PET-MAD-S 1.6 (machine-learned potential) predicts that trigonal GaB7N8 (#156) has a volume of 7 Å³/atom.
HSE06 predicts that orthorhombic ZrFe3Co2 (#44) has a volume of 14 Å³/atom.
BEEF-vdW gives rhombohedral PdCu2Sn4 (#166) a volume of 22 Å³/atom.
HSE06 predicts that stannite Cu2CdSnS4 (I-42m) has a volume of 22 Å³/atom.
Tersoff (force field) predicts that α-quartz silica has a volume of 14 Å³/atom. In experiments on SiO2 (P3221), the volume is 12.58 Å³/atom (298 K, diffraction).
AM05 predicts that TiRu6P4 (P-6m2) has a volume of 13 Å³/atom.
rVV10 predicts that monoclinic WMo2S4Te2 (#8) (-1% uniaxial deformation along [010]) has a volume of 21 Å³/atom.
GGA-PBEsol gives SiGe (P-6m2) (+0.5% biaxial strain in the (0001) plane) a volume of 21 Å³/atom.
LDA predicts that tetragonal In2AlGaS4 (#121) has a volume of 21 Å³/atom.
GGA-PBEsol predicts that rhombohedral Sc2In2S (#166) (-0.5% uniaxial deformation along [11-20]) has a volume of 22 Å³/atom.
MACE-MPA-0 (machine-learned potential) gives PtCoSi2 (P21) a volume of 13 Å³/atom.
LDA predicts that tetragonal CoSn2 (cobalt distannide) (#140) (+1.5% uniaxial deformation along [110]) has a volume of 17 Å³/atom. Experiment gives unstrained CoSn2 (I4/mcm) a volume of 18.42 Å³/atom (diffraction).
PET-MAD-S 1.6 (machine-learned potential) gives Ag2ZnSiO4 (Pc) (-1% uniaxial strain along [001]) a volume of 13 Å³/atom. Experiment gives unstrained Ag2ZnSiO4 (Pc) a volume of 12.98 Å³/atom (diffraction).
N12-SX gives rhombohedral Na2PbSnCl6 (#146) a volume of 29 Å³/atom.
GGA-PBEsol predicts that monoclinic LuVO4 (lutetium orthovanadate) (#13) has a volume of 11 Å³/atom. As measured, LuVO4 (I41/amd) has a volume of 12.80 Å³/atom (298 K, diffraction).
HSE06 predicts that tetragonal ScTiZr6Cu4 (#107) ((001) biaxial strain, ε = +2.4%) has a volume of 19 Å³/atom.